## SrCa2Nb3O9 [P-3m1, trigonal]
optPBE-vdW results
average volume per atom: 13.2 Å³/atom

## FeTi2O5 [Cmcm, orthorhombic]
PET-OMat-S (machine-learned potential) results
average volume per atom: 12.0 Å³/atom
experimental value: volume 11.62 Å³/atom (diffraction)

## TiMnSb [Pnma, orthorhombic]
r2SCAN+rVV10 results
remark: doubtful
average volume per atom: 18.0 Å³/atom

## YAlC [Cmcm]
DFT (r2SCAN) results
average volume per atom: 16.4 Å³/atom

## Cr4BC [I422, tetragonal]
DFT (r2SCAN) results
average volume per atom: 9.0 Å³/atom

## Sc2RuPd [P4/mmm, tetragonal]
PET-MAD-S 1.6 (machine-learned potential) results
average volume per atom: 17.0 Å³/atom

## PbSn3TeSe3 [Amm2, orthorhombic]
DFT-PBEsol results
average volume per atom: 28.2 Å³/atom

## VNi2Ru2Si3 [P-4m2, tetragonal]
DFT-PBEsol results
average volume per atom: 12.0 Å³/atom

## CGeSi3 [Imm2, orthorhombic]
GFN1-xTB (tight binding) results
average volume per atom: 17.2 Å³/atom

## Y2VRh3 [R-3m, rhombohedral]
DFT (r2SCAN) results
average volume per atom: 17.7 Å³/atom

## LuScO3 [Pnma, orthorhombic]
SevenNet-l3i5 (machine-learned potential) results
average volume per atom: 12.1 Å³/atom

## Cr4CoIr3C2 [Cm]
DFT-PBEsol results
average volume per atom: 10.8 Å³/atom

## Hf2WGa2 [P4/mbm, tetragonal]
DFT (r2SCAN) results
average volume per atom: 17.4 Å³/atom

## NbSnPb [Cc, monoclinic]
DFT (r2SCAN) results
average volume per atom: 23.4 Å³/atom

## Rb2VF2Cl4 [C2/m, monoclinic]
r2SCAN+D3(BJ)-ATM results
average volume per atom: 24.7 Å³/atom

## GeSiCSn [Pmm2, orthorhombic]
DFT (r2SCAN) results
average volume per atom: 18.4 Å³/atom

## Ti4Al5 [I4/mmm, tetragonal]
EAM (force field) results
average volume per atom: 17.4 Å³/atom

## SrAg2Te2 [C2/c]
DFT-PBEsol results
average volume per atom: 30.0 Å³/atom

## Hf5CN4 [C2/m, monoclinic]
SevenNet-l3i5 (machine-learned potential) results
average volume per atom: 11.9 Å³/atom

## GeO2 [C2/m, monoclinic]
rigid-ion Morse (force field) results
average volume per atom: 9.9 Å³/atom
experimental value: GeO2 (P42/mnm): volume 9.26 Å³/atom (diffraction)

## Hf2MnO3 [P-62c, hexagonal]
PET-OMat-S (machine-learned potential) results
average volume per atom: 12.4 Å³/atom

## Al2ScCd [I4/mmm, tetragonal]
PET-OMAD-S (machine-learned potential) results
average volume per atom: 18.2 Å³/atom

## Mn3Sn [P63/mmc, hexagonal]
PET-OMat-S (machine-learned potential) results
average volume per atom: 13.1 Å³/atom

## RhPt4Al5 [P4/m, tetragonal]
DFT (r2SCAN) results
average volume per atom: 14.2 Å³/atom

## CaRhIrSn2 [P4/nmm, tetragonal]
DFT (r2SCAN) results
average volume per atom: 21.5 Å³/atom

## W6Ag [C2/m]
PET-OMat-S (machine-learned potential) results
average volume per atom: 16.3 Å³/atom

## PbCd2STe2 [P3m1, trigonal]
MACE-MPA-0 (machine-learned potential) results
average volume per atom: 36.9 Å³/atom

## RhPt8 [I4/mmm, tetragonal]
hybrid DFT (HSE06) results
average volume per atom: 15.0 Å³/atom

## Pb5STe4 [R-3m, rhombohedral]
hybrid DFT (HSE06) results
average volume per atom: 32.8 Å³/atom

## CoPt2Cu [P4/mmm, tetragonal]
DFT (r2SCAN) results
average volume per atom: 13.4 Å³/atom

## V2MoTe6 [C2/m, monoclinic]
r2SCAN+D3(BJ) results
average volume per atom: 25.0 Å³/atom

## CaMg2ZnN [P4/mmm, tetragonal]
DFT (LDA) results
average volume per atom: 17.0 Å³/atom